{"formula": "RuSn2", "sg": "I4/mcm", "xc": "r²SCAN", "unit-cell parameter a [Å]": 6.381, "unit-cell edge length c [Å]": 5.767, "crystallographic density Dx [g cm⁻³]": 9.575, "average nearest-neighbour interatomic distance [Å]": 2.789, "smallest first-neighbour distance of tin [Å]": 2.789, "longest Sn bond length in the first coordination shell [Å]": 3.558, "measured": "a = 6.389, c = 5.693 Å (diffraction)"}
{"formula": "ordered Ga0.5Al0.5N", "sg": "Pmn21", "case": "-1.5% biaxial strain in the (001) plane", "xc": "r²SCAN", "unit-cell parameter a [Å]": 3.098, "length of lattice vector b [Å]": 5.368, "unit-cell edge length c [Å]": 5.128, "crystallographic density Dx [g cm⁻³]": 4.857, "average nearest-neighbour interatomic distance [Å]": 1.882, "smallest first-neighbour distance of gallium [Å]": 1.921}
{"formula": "Pb2SnSe2Te", "sg": "P3m1", "xc": "HSE06", "unit-cell parameter a [Å]": 4.407, "unit-cell edge length c [Å]": 10.80, "crystallographic density Dx [g cm⁻³]": 7.485, "average nearest-neighbour interatomic distance [Å]": 3.075}
{"formula": "Pt2NiGa", "sg": "P4/mmm", "xc": "r²SCAN", "unit-cell parameter a [Å]": 3.895, "unit-cell edge length c [Å]": 3.625, "crystallographic density Dx [g cm⁻³]": 15.66, "average nearest-neighbour interatomic distance [Å]": 2.661, "smallest first-neighbour distance of nickel [Å]": 2.661, "longest Ni bond length in the first coordination shell [Å]": 2.754}
{"formula": "lead selenide", "sg": "R-3m", "xc": "PBEsol", "unit-cell parameter a [Å]": 4.316, "unit-cell edge length c [Å]": 10.58, "crystallographic density Dx [g cm⁻³]": 8.354, "average nearest-neighbour interatomic distance [Å]": 3.052, "average bond length from Pb to its 6 closest atoms [Å]": 3.052, "measured": "PbSe (clausthalite, Fm-3m): density = 8.269 g/cm³ (X-ray)"}
{"formula": "BaMg2O3", "sg": "Immm", "case": "-2.25% biaxial strain in the (010) plane", "xc": "PBEsol", "unit-cell parameter a [Å]": 3.489, "length of lattice vector b [Å]": 4.253, "unit-cell edge length c [Å]": 10.37, "crystallographic density Dx [g cm⁻³]": 5.052, "average nearest-neighbour interatomic distance [Å]": 2.116, "smallest first-neighbour distance of magnesium [Å]": 1.972}
{"formula": "K2CdSnS4", "sg": "I-42m", "case": "at 1.5 GPa", "xc": "r²SCAN", "unit-cell parameter a [Å]": 7.645, "unit-cell edge length c [Å]": 6.692, "crystallographic density Dx [g cm⁻³]": 3.715, "average nearest-neighbour interatomic distance [Å]": 2.637, "smallest first-neighbour distance of tin [Å]": 2.412, "longest Sn bond length in the first coordination shell [Å]": 2.412, "measured": "K2CdSnS4 (monoclinic) at ambient pressure: density = 3.209 g/cm³ (calculated from lattice parameters, X-ray)"}
{"formula": "SnSi5C6", "sg": "P3m1", "xc": "r²SCAN", "unit-cell parameter a [Å]": 3.159, "unit-cell edge length c [Å]": 15.59, "crystallographic density Dx [g cm⁻³]": 4.082, "average nearest-neighbour interatomic distance [Å]": 1.896}
{"formula": "Nb2MoO8", "sg": "P1", "case": "+2.4% biaxial strain in the (001) plane", "xc": "r²SCAN", "unit-cell parameter a [Å]": 3.947, "length of lattice vector b [Å]": 4.077, "unit-cell edge length c [Å]": 10.12, "crystallographic density Dx [g cm⁻³]": 4.260, "average nearest-neighbour interatomic distance [Å]": 1.822, "smallest first-neighbour distance of oxygen [Å]": 1.713}
{"formula": "CaZnGe", "sg": "P63mc", "case": "at 0.5 GPa", "xc": "PBEsol", "unit-cell parameter a [Å]": 4.327, "crystallographic density Dx [g cm⁻³]": 4.962, "average nearest-neighbour interatomic distance [Å]": 2.684, "average nearest-neighbor distance at the 10-coordinate Ge site [Å]": 2.947}
{"formula": "BiSbTe2I2", "sg": "Pm", "xc": "HSE06+D3", "unit-cell parameter a [Å]": 7.013, "length of lattice vector b [Å]": 4.308, "unit-cell edge length c [Å]": 7.470, "crystallographic density Dx [g cm⁻³]": 6.179, "average nearest-neighbour interatomic distance [Å]": 3.037, "lattice angle β of the conventional cell [degrees]": 90.03}
{"formula": "alpha-SnS", "sg": "Pnma", "case": "-1.2% biaxial strain in the (010) plane", "xc": "r²SCAN", "unit-cell parameter a [Å]": 11.21, "length of lattice vector b [Å]": 3.981, "unit-cell edge length c [Å]": 4.500, "crystallographic density Dx [g cm⁻³]": 4.986, "average nearest-neighbour interatomic distance [Å]": 2.634, "smallest first-neighbour distance of sulfur [Å]": 2.634, "measured": "SnS (Pnma): a = 11.2, b = 3.987, c = 4.334 Å (diffraction, on the paper's own axes); unstrained SnS (orthorhombic, Pnma): density = 5.22 g/cm³ (298 K)"}
{"formula": "Ru2Si", "sg": "Fm-3m", "case": "at 12 GPa", "xc": "PBEsol", "unit-cell parameter a [Å]": 5.484, "crystallographic density Dx [g cm⁻³]": 9.271, "average nearest-neighbour interatomic distance [Å]": 2.375, "smallest first-neighbour distance of silicon [Å]": 2.375, "longest Si bond length in the first coordination shell [Å]": 2.375, "volume strain εV [%]": -4.454, "measured": "Ru2Si (Pnma) at ambient pressure: density = 9.749 g/cm³ (X-ray)"}
{"formula": "K2In2PbSn", "sg": "P4mm", "xc": "r²SCAN", "unit-cell parameter a [Å]": 4.893, "unit-cell edge length c [Å]": 8.574, "crystallographic density Dx [g cm⁻³]": 5.127, "average nearest-neighbour interatomic distance [Å]": 3.242, "average bond length from K to its 9 closest atoms [Å]": 3.715}
{"formula": "1T-tantalum diselenide", "xc": "r²SCAN+D3(BJ)", "unit-cell parameter a [Å]": 3.482, "unit-cell edge length c [Å]": 6.279, "crystallographic density Dx [g cm⁻³]": 8.534, "average nearest-neighbour interatomic distance [Å]": 2.590, "smallest first-neighbour distance of tantalum [Å]": 2.590, "longest Ta bond length in the first coordination shell [Å]": 2.590, "measured": "a = 3.48 Å (CdI2 type), density = 8.569 g/cm³ (1T)"}
{"formula": "Hg4Zn2S3Se3", "sg": "P3m1", "xc": "r²SCAN", "unit-cell parameter a [Å]": 4.131, "unit-cell edge length c [Å]": 20.66, "crystallographic density Dx [g cm⁻³]": 6.887, "average nearest-neighbour interatomic distance [Å]": 2.504, "smallest first-neighbour distance of sulfur [Å]": 2.324, "longest S bond length in the first coordination shell [Å]": 2.564}